Computed values

Pr2CrC2 (Pnma) / DFT (PBE) / volume: 18 Å³ per atom
Sb$_{2}$O$_{5}$ (P2$_{1}$/c, No. 14) / DFT (PBEsol) / volume: 12 Å³ per atom [observed: Sb2O5 (C2/c): volume = 11.37 Å³/atom (diffraction)]
LiCuS (F-43m), at 8 GPa / PBEsol+D3(BJ) / volume: 12 Å³ per atom
Zr2Ni (I4/mcm), +2.4% biaxial strain in the (001) plane / EAM (force field) / volume: 18 Å³ per atom [observed: unstrained Zr2Ni (I4/mcm): volume = 18.32 Å³/atom (diffraction)]
HfWC$_{2}$ (P3m1, No. 156) / DFT (PBE) / volume: 14 Å³ per atom
Al$_{4}$PAs$_{2}$Sb (Pmm2, No. 25), uniaxial strain ∥ [100]: +1.6% / PET-MAD-S 1.6 (machine-learned potential) / volume: 24 Å³ per atom
RbNaHI (P4mm), +2% uniaxial strain along [001] / SevenNet-0 (machine-learned potential) / volume: 36 Å³ per atom
tetragonal SrHfO3 (I4/mcm) / DFT (PBE) / volume: 14 Å³ per atom
AlB$_{3}$N$_{4}$ (P$\bar{6}$m2, No. 187), pressure: 1.5 GPa / GFN1-xTB (tight binding) / volume: 11 Å³ per atom
Li7VAs4 (C2/c) / DFT (PBE) / volume: 18 Å³ per atom
InAl$_{2}$B$_{2}$N$_{5}$ (R3m, No. 160) / PET-OMat-S (machine-learned potential) / volume: 10 Å³ per atom
SnGeSeTe (Amm2, No. 38), -0.75% (001) biaxial strain / DFT (PBE) / volume: 28 Å³ per atom